At the r2SCAN+D3(BJ)-ATM level, delta-titanium nitride (-1% strain applied along the [001] axis) shows a V/N of 9.3 Å³/atom. As measured, unstrained TiN (Fm-3m) has a volume of 9.51 Å³/atom (diffraction).
At the LDA level, WMoS4 (space group Pm) (-0.5% biaxial strain in the (001) plane) shows a harmonic mean of the directional hole effective masses of 0.667 m_0.
At the PBE level, SrBaHf2O6 (space group P4/mmm, tetragonal) (under biaxial strain of -0.8% in the (110) plane) shows an E_strain of 2.054 meV per atom and a mean biaxial stress (tension positive) of -2.676 GPa.
At the MACE-MPA-0 (machine-learned potential) level, Ag2CuAl (space group P4/mmm, tetragonal) shows an arithmetic mean of the Voigt and Reuss shear moduli of 33.67 GPa, a modulus of elasticity (Hill average) of 90.88 GPa, an elastic constant C11 of 131.1 GPa, an elastic constant C12 of 88.01 GPa, an elastic constant C13 of 88.83 GPa and an elastic constant C33 of 114.1 GPa.
At the RPBE+D3 level, SnSiC2 (space group P3m1, trigonal) shows a harmonic mean of the directional hole effective masses of 0.497 m_0.
At the r2SCAN level, Cd2ZnS3 (space group I-4m2, tetragonal) (+3% strain along the [100] axis, no transverse cell relaxation) shows an average nearest-neighbor distance of 2.471 angstrom, a minimum first-shell coordination distance d_min of Cd of 2.553 angstrom and a distance from cadmium to the furthest atom in its first coordination sphere of 2.563 angstrom.
According to PBEsol, TaHfN (space group P31m) has a heat of formation of -1.26 eV per atom.
At the r2SCAN level, InGaPSb (space group R3m, rhombohedral) (P = 3 GPa) shows an elastic constant C33 of 144.3 GPa, an elastic constant C44 of 26.88 GPa, a Poisson's ratio (Voigt–Reuss–Hill average) of 0.299, a longitudinal sound velocity vl (polycrystalline) of 4.720 km/s, a polycrystalline shear wave velocity of 2.526 km/s and an elastic-constant Debye temperature TD of 283.5 K.
According to PBE+U, Li2Ni2TiO5 (space group C2, monoclinic) has a heat of formation of -2.27 eV per atom.
At the PBE level, LaCo2BO6 (space group R32, rhombohedral) shows a heat of formation of -1.58 eV per atom.
According to r2SCAN+rVV10, PbGeP2 (space group R3m, rhombohedral) (remark: doubtful: the gap is so narrow that the bands may be inverted) has a harmonic mean of the directional hole effective masses of 0.425 m_0.
At the PET-OMAD-S+D3(BJ) (machine-learned potential) level, InSc3O6 (space group R3) shows a V/N of 11.6 Å³/atom.